Computed values

[DFT (PBEsol)] Mn3Co3Pt2 in P-4m2, +1% uniaxial strain parallel to [001]: density of states N(E) averaged over approximately EF ± 0.2 eV = 1.528 states/eV per atom, spin polarization around the Fermi energy = -2.05 %, largest local spin magnetic moment μ_spin = 3.214 Bohr magnetons
[DFT (PBEsol)] B2 MgAg in Pm-3m: second-order elastic constant C44 = 55.96 GPa; vs measured: C44 47.55 GPa (single crystal, 300 K, ultrasonic pulse-echo)
[DFT (LDA)] ZrSiC2 in R3m: harmonic mean of the directional hole effective masses = 0.750 mₑ
[DFT (PBE)] HgSiNBi in P3m1: average volume per atom = 23.8 A^3/atom
[DFT (LDA)] CaZn2Sb2 in P-3m1, at 2 GPa (remark: doubtful): density of states N(E) averaged over approximately EF ± 0.2 eV = 0.051 states/eV per atom
[DFT (PBEsol)] CuMn2AsSe4 in Cm: formation energy from the elements = -0.15 eV per atom
[DFT (r2SCAN)] CdMnSe2 in Cm (remark: doubtful: it includes the strain energy of another functional's geometry): formation energy from the elements = -0.84 eV per atom
[PET-OMat-S (machine-learned potential)] HfSnO4 in Pmn21, at 20 GPa: average volume per atom = 11.5 A^3/atom